DFT results

hexagonal MgB<sub>2</sub> by DFT (PBEsol) → unit cell dimension a 3.061 Å, cell parameter along the c axis 3.505 Å, density ρ 2.681 g/cm^3, average nearest-neighbour interatomic distance 2.008 Å, shortest B–X distance (X in the first shell) 1.768 Å, maximum first-shell B–neighbour separation r<sub>max</sub> 1.768 Å; vs measured: a = 3.086, c = 3.528 Å (powder XRD), density = 2.62 g/cm³ (theoretical (X-ray) density)
hexagonal InGaO3 (P63/mmc) by DFT (PBEsol) → unit cell dimension a 3.329 Å, cell parameter along the c axis 12.06 Å, density ρ 6.672 g/cm^3, average nearest-neighbour interatomic distance 1.992 Å, shortest Ga–X distance (X in the first shell) 1.922 Å, maximum first-shell Ga–neighbour separation r<sub>max</sub> 1.963 Å; vs measured: a = 3.31, c = 12.039 Å (database record of J. Inorg. Nucl. Chem. 30)